First-principles data

Formula; Symmetry; Case; Method; Result; measured
cubic Rh4Ni3PtGe4; P-43m; under an applied pressure of 12 GPa; vdW-DF-cx; calculated band gap 0.00 eV; -
HgZn4S2Te3; R3m; -; PBE0; calculated smallest direct gap 0.932 eV; -
Ag2GeS3; Cmc21; -; HSE06; calculated band gap 1.78 eV; optical gap 2.04 eV (extrapolated as for an indirect gap, at an unstated temperature, by diffuse reflectance, on a polycrystalline sample)
Ni3Sn-type Ti3In; -; (0001) plane strained biaxially by +0.5%; SOGGA11; "density of states within about 0.2 eV of the Fermi level 1.067 states/eV per atom; energy relative to the unstrained cell 0.172 meV/atom; mean in-plane stress, positive in tension 0.941 GPa"; -
IrNi5Cu4; P4/mmm; -; SOGGA; volume 11.1 Å³/atom; -
trigonal Nb4W2Mo3; P-3m1; (0001) plane strained biaxially by +1%; PET-OMat-S (machine-learned potential); "energy relative to the unstrained cell 2.766 meV/atom; mean in-plane stress, positive in tension 2.641 GPa"; -
trigonal Ga8Se5S3; P3m1; (0001) plane strained biaxially by +1%; r2SCAN+D3(BJ); calculated band gap 1.42 eV; -
Pt2Ti3Si4; P3m1; -; HISS; calculated band gap 0.00 eV; -
monoclinic Hf2TaSe4Te2; C2/m; under +1.5% shear between [010] and [001]; rev-vdW-DF2; "density of states within about 0.2 eV of the Fermi level 0.402 states/eV per atom; energy relative to the unstrained cell 0.570 meV/atom; shear stress 0.478 GPa"; -
tetragonal NbCu8; I4/mmm; -; LDA; density of states within about 0.2 eV of the Fermi level 0.695 states/eV per atom; -
monoclinic Sc4SbTeSeS; P2/m; -; PET-OMAD-S (machine-learned potential); volume 21.2 Å³/atom; -
Ti5Al3; I4/mcm; on the lattice of Zr5Al3; GAM; magnetic moment 0.30 μB/atom; -
IrF4; Fdd2; -; PBEsol; volume 13.0 Å³/atom; -
tetragonal Fe2WCSn; P4/mmm; fixed Fe2CrCSn cell; PET-OMat-S (machine-learned potential); bulk modulus 277 GPa; -
tetragonal TaF5 (tantalum pentafluoride); P4/n; -; r2SCAN+D3(BJ); electron effective mass 2.36 m_e; -
monoclinic PdS2O5; C2/c; (010) plane strained biaxially by +1.2%; r2SCAN+rVV10; volume 14.1 Å³/atom; -
tetragonal TaTiCo2; P4/mmm; -4.5% [001] uniaxial strain; PBEsol; volume 13.1 Å³/atom; -
rhombohedral Ag5HF4; R-3m; -; vdW-DF; density of states within about 0.2 eV of the Fermi level 0.064 states/eV per atom; -
EuLiTeF; P4/nmm; -; SevenNet-l3i5 (machine-learned potential); bulk modulus 39 GPa; -
monoclinic Cs5AuCl4; C2/m; -; HSE06; calculated band gap 4.06 eV; -
monoclinic SnPt3Te8; P2/m; (010) plane strained biaxially by -4.5%; r2SCAN; "density of states within about 0.4 eV of the Fermi level 0.330 states/eV per atom; energy relative to the unstrained cell 32.89 meV/atom; mean in-plane stress, positive in tension -4.590 GPa"; -
Fe2CoPt; I4/mmm; -; PBEsol; "density of states within about 0.2 eV of the Fermi level 1.065 states/eV per atom; mean Fermi velocity 3.096 10⁵ m/s; spin polarisation near the Fermi level -36.87 %; largest spin moment on one atom 2.631 μB; orbital moment of the most magnetic element 0.069 μB"; -
MnTiCl6; R-3; -; PBEsol; calculated band gap 0.77 eV; -
C7Cl5N; Pc; -; HSEsol; calculated smallest direct gap 3.986 eV; -